We ran RPBE on monoclinic ordered Hf0.5Zr0.5H2 (C2/m, #12) and found that its density of states within about 0.4 eV of the Fermi level is 0.218 states/eV per atom.
Experiment gives GaS (3-layer polytype, R-3m) a band gap of 2.55 eV (film, room-temperature photoluminescence). When a free-standing 2D crystal of rhombohedral gallium monosulfide (R-3m, #166) (3 layers thick) is calculated with PBE+D3(BJ), the calculated smallest direct gap is 1.866 eV.
We ran PBEsol on orthorhombic PdNiGe2 (Pmn2_1, #31) and found that its volume is 15 Å³/atom.
We ran PBEsol on a free-standing 2D crystal of HgSbSe2S (remark: doubtful) and found that its ionization energy is 5.6 eV.
When rhombohedral YbTlSSe (R3m, #160) is calculated with PBE (remark: doubtful), the density of states within about 0.2 eV of the Fermi level is 0.648 states/eV per atom and the mean Fermi velocity is 2.730 10⁵ m/s.
When CuAu-type LiBi is calculated with PET-OMAD-S (machine-learned potential), the volume is 23 Å³/atom.
We ran CHGNet 0.3.0 (machine-learned potential) on the (001) face of monoclinic ordered Hf0.5Zr0.5O2 (P2_1/c, #14) (10.7 Å thin film) and found that its surface energy is 1.0 J/m2.
We ran r2SCAN on a W_Zr center in rhombohedral HfZrCN (R3m, #160) (1/7 substitution) and found that its lattice constant a is 3.243 Å, its lattice constant c is 15.95 Å, its mean distance from the doped site to its 6 nearest neighbours is 2.292 Å and its change in volume per atom is -1.431 %.
In the lab, Si0.5Ge0.5 (alloy, amorphous) shows an optical gap of 1.43 eV (film, hydrogenated a-Si,Ge:H, about 50 at.% Ge, magnetron sputtered, Tauc plot). We ran PW91 on Ga substituting for Si (next to 3 Ge and 1 Si) in SiGe (R3m) (under +2.4% of biaxial strain in the (0001) plane ({111} on the underlying cubic axes), 1 in 16) and found that its calculated widest gap near the Fermi level is 0.278 eV and its calculated gap between filled and empty levels is 0.000 eV.
When a neutral O vacancy in scheelite SrWO4 (I41/a) (24-atom cell) is calculated with PBE, the calculated widest gap near the Fermi level is 2.509 eV and the calculated gap between filled and empty levels is 1.779 eV.
We ran LDA on the (100) surface of Ga5P4As (Imm2) (7.9 Å film) and found that its ionization energy is 5.4 eV.
We ran PET-OMat-S (machine-learned potential) on a Zr_Y center in C15 YFe2 (Fd-3m, #227) (1/8 substitution) and found that its substitution energy is -0.7 eV.